Calculated properties

Experimentally, HgS (F-43m) has a highest zone-centre phonon of 177 cm⁻¹ (film, optical spectra). At the PBEsol level, metacinnabar (mercuric sulfide) (remark: without LO-TO splitting) shows a top zone-centre optical mode of 171 1/cm. At the r²SCAN+D3(BJ) level, NaH2N [P-421m, tetragonal] (biaxial ε∥ = -0.5%, (001) plane) shows a lowest optical-branch frequency at the BZ center (negative for an imaginary mode) of 146.2 1/cm. According to HSE06, SrBi2O4 [R-3m, rhombohedral] has a theoretical energy band gap of 3.2 eV. At the LDA level, CaMg2Al2 [I4/mmm, tetragonal] shows a mean density of states in a window of roughly ±0.2 eV centred on EF of 0.467 states/eV per atom. According to optB88-vdW, Rb2LaScS4 [P2/m, monoclinic] has a mean atomic volume of 27 A^3/atom. According to r2SCAN, In5PAs3Sb [R3m, rhombohedral] has a mean atomic volume of 29 A^3/atom. According to rVV10, AgNCO [P21/m, monoclinic] (under biaxial strain of +2% in the (001) plane, other dimensions fixed) has a lowest optical-branch frequency at the BZ center (negative for an imaginary mode) of 40.03 1/cm. At the r2SCAN level, Ni2RhAl [P4/mmm] shows a lowest optical-branch frequency at the BZ center (negative for an imaginary mode) of 172.7 1/cm. According to PBEsol, Cd2BeZnS3Se [Pm, monoclinic] has a reciprocal of the direction-averaged inverse hole effective mass of 0.355 m₀, a Voigt–Reuss–Hill shear modulus of 26.09 GPa, an E_VRH of 69.43 GPa, a highest zone-center phonon frequency of the computed cell of 494.6 1/cm, a mixing energy relative to Cd2Zn2S3Se and Cd2Be2S3Se in the Amm2 structure of 11.90 meV/atom and a Hill-averaged Poisson ratio of 0.331. According to PET-OMat-S (machine-learned potential), Al5N2P2Sb [R3m, rhombohedral] (at the lattice parameters of Ga5N2P2Sb) has a lowest optical-branch frequency at the BZ center (negative for an imaginary mode) of 56.87 1/cm. At the SevenNet-0 (machine-learned potential) level, CdTa3B8 [P6/mmm, hexagonal] shows a lowest optical-branch frequency at the BZ center (negative for an imaginary mode) of -131.5 1/cm. At the r2SCAN level, Ba3RaPd2O6 [C2, monoclinic] shows a mean separation ⟨d⟩ between radium and its 7 closest neighbors of 2.821 Å and a mean separation ⟨d⟩ between barium and its 7 closest neighbors of 2.779 Å. According to r2SCAN, CsTlCu2Br2Cl2 [C2, monoclinic] has a mass per unit volume of 4.381 g/cc, an average nearest-neighbour interatomic distance of 2.468 Å, a lattice parameter a of 11.09 Å, a b lattice parameter of 8.312 Å, a unit cell dimension c of 7.683 Å and a β (conventional cell) of 131.9 °. At the r2SCAN level, TaW2Nb2 [I4/mmm, tetragonal] shows a phonon-limited basal-plane resistivity at room temperature of 9.388 μΩ·cm, an e-ph resistivity at room temperature (I ∥ c) of 13.87 μΩ·cm, a λ of 0.599 and an electron mean free path at room temperature of 7.166 nm. According to PBEsol, BaSI [Immm, orthorhombic] has a transverse sound velocity vt of the polycrystalline aggregate of 1.288 km s⁻¹ and an elastic Debye temperature θD of 128.5 K. At the r2SCAN level, VNb3C2N2 [P3m1, trigonal] shows a mean density of states in a window of roughly ±0.2 eV centred on EF of 0.576 states/eV per atom.